DFT (PBE) gives Ca₂NiOsO₆ (space group P2₁/c) a net magnetization of 0.00 μ_B/atom. Experimentally, Ca2NiOsO6 (P21/c) has a saturation moment per atom of 0.048 μB (powder, 5 K, SQUID hysteresis loop to 5 T).